Calculated properties

Crystal & Symmetry & Case & Functional & Remark & Result & measured \\
\hline
FeRh$_2$Pt & I$\bar{4}$m2, #119 & - & r²SCAN & - & platinum electric field gradient (V$_{zz}$) 1.54 ×10²¹ V/m²; quadrupole asymmetry parameter for platinum 0.00 & - \\
Ag$_2$Ga$_2$TeS$_3$ & C2, #5 & - & r²SCAN & - & rms displacement u$_{rms}$ of Ag along [100] at T = 298 K 0.174 Å; RMS atomic displacement (Ag, b axis, 298 K) 0.192 Å; √⟨u_c²⟩ of Ag at 298 K 0.155 Å; rms displacement u$_{rms}$ of Ga along [100] at T = 298 K 0.106 Å; RMS atomic displacement (Ga, b axis, 298 K) 0.110 Å; √⟨u_c²⟩ of Ga at 298 K 0.110 Å & - \\
ScFe$_3$C & Pm$\bar{3}$m, #221 & - & r²SCAN+SOC & - & magnetocrystalline anisotropy constant -0.82 MJ/m³; anisotropy energy E$_{ani}$ -0.10 meV per magnetic atom & - \\
ScNiPt2 & I4/mmm & - & r²SCAN & - & quadrupole asymmetry parameter for scandium 0.06; nickel electric field gradient (V$_{zz}$) -9.45 ×10²¹ V/m²; quadrupole asymmetry parameter for nickel 0.67 & - \\
ZrCuSiP & P4/nmm, #129 & - & r²SCAN+SOC & The undoped crystal's own electrons and holes change the coefficient by 10 μV/K or more up to 10²¹ per cm³ at 300 K, up to 10²¹ at 600 K and up to 10²¹ at 900 K, and the second set's often at heavier doping and lower temperature too. Those values, of which some even have their sign reversed, hang on the overlap, and on giving electrons and holes the same relaxation time. r2SCAN can close a real gap. HSE06 gives these bands no gap & intrinsic Seebeck coefficient along the a axis at 300 K -7 μV K⁻¹; undoped c-axis Seebeck coefficient at 300 K -3 μV K⁻¹ & - \\
Sr2Cu2ZnO2S2 & I4/mmm & - & GW (G0W0 from r²SCAN) & - & calculated smallest valence-to-conduction band separation at the same k-point 2.55 eV; calculated E$_g$ (with SOC) 2.54 eV; calculated minimum direct band gap with spin-orbit coupling 2.54 eV & band gap 2.7 eV \\
SrLa$_2$Y & R$\bar{3}$m, #166 & - & r²SCAN & - & strontium electric field gradient (V$_{zz}$) -6.60 ×10²¹ V/m²; quadrupole asymmetry parameter for strontium 0.00; magnitude of C$_Q$(Sr) 48.7 MHz; position of the highest-frequency peak in the strontium NQR spectrum 8.12 MHz; lanthanum electric field gradient (V$_{zz}$) -1.42 ×10²¹ V/m²; quadrupole asymmetry parameter for lanthanum 0.00 & - \\
Ba3AlF9 & Pnma & interstitial Ba, in the growth that favours it most & r²SCAN with HSE06 band edges & - & formation energy ΔE$_f$ with the Fermi level at the center of the bandgap -0.13 eV & - \\